Calculated properties

NaMgF3 [Pm-3m] / HSE06 / average volume per atom 12 Å³/atom [experiment: NaMgF3 (Pnma): volume = 11.15 Å³/atom (25 K, diffraction)]
RhI3 (rhodium(III) iodide) [C2/m, no. 12] / r²SCAN+rVV10 / average volume per atom 33 Å³/atom
NaCdP [P4/nmm] / r2SCAN / average volume per atom 22 Å³/atom
fergusonite yttrium niobate [C2/c, no. 15] / HSE06 / average volume per atom 12 Å³/atom [experiment: volume = 12.22 Å³/atom (diffraction)]
CaTe4O12 [Im-3, no. 204], no spin / r2SCAN / average volume per atom 13 Å³/atom
TiBeB [Imma, no. 74] / r²SCAN+rVV10 / average volume per atom 10 Å³/atom
NaPdTe [P4/nmm, no. 129] / r2SCAN / average volume per atom 23 Å³/atom
Ba2NI [P6_3/mmc, no. 194] / r²SCAN+rVV10 / average volume per atom 31 Å³/atom
NaHgIn2 [P4/mmm, no. 123] / r2SCAN / average volume per atom 24 Å³/atom
Cs3BiO4 [Pmmn, no. 59] / r²SCAN+rVV10 / average volume per atom 26 Å³/atom
MoP3 [Pnma] / r2SCAN / average volume per atom 16 Å³/atom
NH4In2I3 [P-42m, no. 111] / rev-vdW-DF2 / average volume per atom 22 Å³/atom
SrGeSeS [P2_1, no. 4] / r²SCAN+rVV10 / average volume per atom 25 Å³/atom
Bi2Te [P4/nmm, no. 129] / r²SCAN+D4 / average volume per atom 36 Å³/atom
Y2PCl2 [R-3m, no. 166] / r²SCAN+rVV10 / average volume per atom 25 Å³/atom
Ba3GeN [Pnma] / r2SCAN / average volume per atom 32 Å³/atom
ErNb4C5 [R-3m, no. 166] / PBEsol / average volume per atom 12 Å³/atom
WMo2B2 [P4/mbm, no. 127] / r2SCAN / average volume per atom 11 Å³/atom
AlB2C [R-3m, no. 166] / r2SCAN / average volume per atom 9 Å³/atom
ZnBe2I4Br2 [I-42d, no. 122] / r²SCAN+rVV10 / average volume per atom 31 Å³/atom
Nb2SeS3 [P-3m1, no. 164] / PBEsol / average volume per atom 19 Å³/atom
LuPtB [Pnma] / PBE / average volume per atom 15 Å³/atom
BaTaO2N (barium tantalum oxynitride) [Pmc2_1, no. 26] / r²SCAN+rVV10 / average volume per atom 14 Å³/atom
Ag3SBr4Cl [Cm], no spin / r²SCAN+rVV10 / average volume per atom 26 Å³/atom
Tl2FeBrF4 [P4/mmm, no. 123] / r2SCAN / average volume per atom 20 Å³/atom
Na5Sb2H [Amm2] / PBEsol / average volume per atom 28 Å³/atom
Ca2Cu2I [P-6m2, no. 187] / r²SCAN+rVV10 / average volume per atom 25 Å³/atom
BaPdSnBi [Cmcm, no. 63] / r²SCAN+rVV10 / average volume per atom 29 Å³/atom
PdPt2Si6 [I4/mmm, no. 139] / r2SCAN / average volume per atom 16 Å³/atom
BaCaHg [I4mm, no. 107] / PBEsol / average volume per atom 36 Å³/atom
scheelite-type samarium arsenate / r2SCAN / average volume per atom 12 Å³/atom
Hf3Ir5B2 [P4/mbm, no. 127] / r2SCAN / average volume per atom 14 Å³/atom [experiment: volume = 14.25 Å³/atom (diffraction)]